Calculated properties

14H-CSi, (0001) plane strained biaxially by +0.8% by PBEsol -> strain normal to the (0001) plane -0.176 %
ordered AgPS1.5Te1.5 in Cm by PBE (remark: doubtful: it includes the strain energy of another functional's geometry) -> formation energy -0.01 eV per atom
HfMoS4 (hafnium molybdenum sulfide), 2D sheet, biaxially strained in plane by +1.5% by LDA (VWN) -> density of states within about 0.2 eV of the Fermi level 0.540 states/eV per atom
AgGaCl4 (silver gallium chloride) in C2/m by MACE-MPA-0+D3(BJ) (machine-learned potential) -> bulk modulus 19 GPa
β-Ge3N4 in P6_3/m, -1.5% uniaxial strain parallel to [1-100] by PBEsol -> lattice constant a 7.975 Å, lattice constant c 3.088 Å, density 5.290 g/cm³, mean distance to the nearest neighbour 1.832 Å, shortest distance from N to its first shell of neighbours 1.827 Å, longest distance from N to its first shell of neighbours 1.847 Å; vs observed: unstrained Ge3N4 (rhombohedral, R-3): density = 5.25 g/cm³ (pycnometry); unstrained Ge3N4 (β, P63/m): a = 8.028, c = 3.077 Å
LiAuCuTl intermetallic in F-43m by vdW-DF-C09 -> density of states within about 0.2 eV of the Fermi level 0.267 states/eV per atom, mean Fermi velocity 11.94 10⁵ m/s
O3-CrNaO2 in R-3m, -3% uniaxial deformation along [1-100], cell otherwise fixed by LDA (remark: not the ground state) -> magnetic moment 0.75 μB per atom
gamma-N5P3 in Imm2, (001) plane strained biaxially by -2.4% by PET-OMat-S+D3(BJ) (machine-learned potential) -> energy relative to the unstrained cell 19.55 meV/atom, mean in-plane stress, positive in tension -14.78 GPa
ordered MoS0.5Se0.5Te in P3m1, (0001) plane strained biaxially by +2% by LDA -> volume 21.3 Å³ per atom
SnS2 (tin sulfide), 2D sheet, uniaxial Δa/a0 = +4%, with a the shortest lattice vector by PBE -> energy relative to the unstrained cell 11.43 meV/atom, uniaxial stress, positive in tension 2.195 N/m
alpha-MoNiO4 by PBE+U -> largest spin moment on one atom 1.790 μB; vs observed: ordered moment = 1.45 μB (for Ni, 1.5 K, neutron powder diffraction)
Ag2Ni2O7Si2 in Ama2 by PBE+U -> largest spin moment on one atom 1.810 μB
La4InSnGe4 (lanthanum indium tin germanide) in P4/m by r²SCAN -> volume 26.6 Å³ per atom
Hf3TaTi4Si8 (hafnium tantalum titanium silicide) in Pm by WC (remark: doubtful: it includes the strain energy of another functional's geometry) -> formation energy -0.81 eV per atom
CuSn4 intermetallic in Ccce, (010) plane strained biaxially by -1.5% by PBEsol (remark: doubtful: the k-mesh, or the interpolation on it, may be too coarse) -> mean in-plane stress, positive in tension -2.444 GPa
Mn3FeNi12 intermetallic in P4/mmm, (001) plane strained biaxially by +4.5% by PBEsol -> magnetic moment 1.16 μB per atom
WMo2ReSe8 (tungsten molybdenum rhenium selenide) in P-6m2 by GFN1-xTB (tight binding) (remark: doubtful: it relaxed to a cell whose proportions differ from the given one's by over 8%) -> density of states within about 0.4 eV of the Fermi level 0.269 states/eV per atom
SnSi11 in Cm by MACE-MPA-0 (machine-learned potential) -> shear modulus (Hill average) 33.24 GPa, Young's modulus (Hill average) 85.01 GPa, Poisson's ratio (Hill average) 0.279, Vickers hardness (empirical estimate) 5.019 GPa, longitudinal speed of sound in a polycrystal 6.505 km/s, transverse speed of sound in a polycrystal 3.602 km/s
Pb2SSe, sheet, +2% biaxial strain in its plane by PBE (remark: doubtful) -> hole mass (harmonic mean over directions) 0.328 m_e
La3CoTiO8 in Cmcm by PBE+U -> largest spin moment on one atom 2.980 μB
ordered In0.25Ga0.25Al0.5N in Pmm2 by PBEsol -> lowest optical phonon at the zone centre (negative if imaginary) 118.8 cm⁻¹, mean electronic relative permittivity 5.724
NbMoN2 (niobium molybdenum nitride) in R-3m by PET-MAD-S 1.6 (machine-learned potential) (remark: doubtful: it relaxed to a cell whose proportions differ from the given one's by over 8%) -> volume 10.4 Å³ per atom
LaLuO3 (lanthanum lutetium oxide) in P3m1, under biaxial strain of +2.4% in the (0001) plane, other dimensions fixed by PBE -> mean distance to the nearest neighbour 2.295 Å, shortest distance from La to its first shell of neighbours 2.397 Å, longest distance from La to its first shell of neighbours 2.717 Å
B1 LaN, (001) plane strained biaxially by +3% by r²SCAN -> volume 19.3 Å³ per atom; vs observed: unstrained LaN (Fm-3m): volume = 18.62 Å³/atom (diffraction)